{"formula": "aluminum orthophosphate", "sg": "I-4", "xc": "LDA", "average volume per atom [Å³ per atom]": 14.4, "observed": "volume = 12.94 Å³/atom (diffraction)"}
{"formula": "Mo2Co", "sg": "Fm-3m", "xc": "AM05", "average DOS within approximately ±0.2 eV of the Fermi level [states/eV per atom]": 1.281}